Simulation summary

## La3YO6 (space group P3m1, trigonal), ε_biax = -0.5% in the (0001) plane
DFT-PBE results
lattice constant a: 3.862 Å
lattice constant c: 12.31 Å
density: 6.284 g/cm³
mean distance to the nearest neighbour: 2.381 Å
shortest distance from La to its first shell of neighbours: 2.320 Å
longest distance from La to its first shell of neighbours: 2.676 Å

## NaYAsBr (space group R3m, rhombohedral), ε_biax = +1% in the (0001) plane
DFT (LDA) results
strain normal to the (0001) plane: -0.846 %

## Sr2CrMoO8 (space group I-4m2)
DFT (r2SCAN) results
remark: doubtful
mean electron effective mass: 2.19 electron masses

## InSb (indium antimonide) (space group P6_3/mmc, hexagonal)
DFT (r2SCAN) results
volume: 28.6 Å³ per atom
observed: InSb (F-43m): volume 33.98 Å³/atom (diffraction)

## InAlO3 (space group Cm, monoclinic), -2.25% axial strain in the [001] direction
DFT (r2SCAN) results
mean electron effective mass: 0.29 electron masses

## ordered Ge0.5Si0.5O2 (space group P6_3mc, hexagonal)
HSE06@PBE results
calculated smallest direct gap: 6.333 eV

## Sb2Te2Se, sheet
DFT-PBEsol results
lattice constant a: 4.161 Å
lattice constant b: 9.647 Å
mean distance to the nearest neighbour: 2.815 Å
height between the outermost atoms: 6.613 Å
shortest distance from Se to its first shell of neighbours: 2.625 Å
longest distance from Se to its first shell of neighbours: 3.113 Å

## ordered Sc0.5Al0.25Ga0.25N (space group P3m1, trigonal)
DFT-PBEsol results
lattice constant a: 3.343 Å
lattice constant c: 31.06 Å
density: 4.021 g/cm³
mean distance to the nearest neighbour: 1.962 Å
shortest distance from Ga to its first shell of neighbours: 1.950 Å
longest distance from Ga to its first shell of neighbours: 2.004 Å

## In5AlSb4As2 (space group Cm, monoclinic)
PET-OMAD-S (machine-learned potential) results
bulk modulus: 45 GPa

## Bi2AlFeO6 (space group R3, rhombohedral)
DFT-PBEsol results
remark: not the ground state
net magnetic moment: 0.50 μB per atom

## CsPbI3 (cesium lead iodide) (space group Pm-3m, cubic)
MS2 results
volume: 49.8 Å³ per atom
observed: CsPbI3 (Pnma): volume 44.51 Å³/atom (295 K, diffraction)

## ordered PbZr0.5Ti0.5O3 (space group I4mm, tetragonal), ε_biax = -0.75% in the (001) plane
DFT-PBEsol results
volume: 13.3 Å³ per atom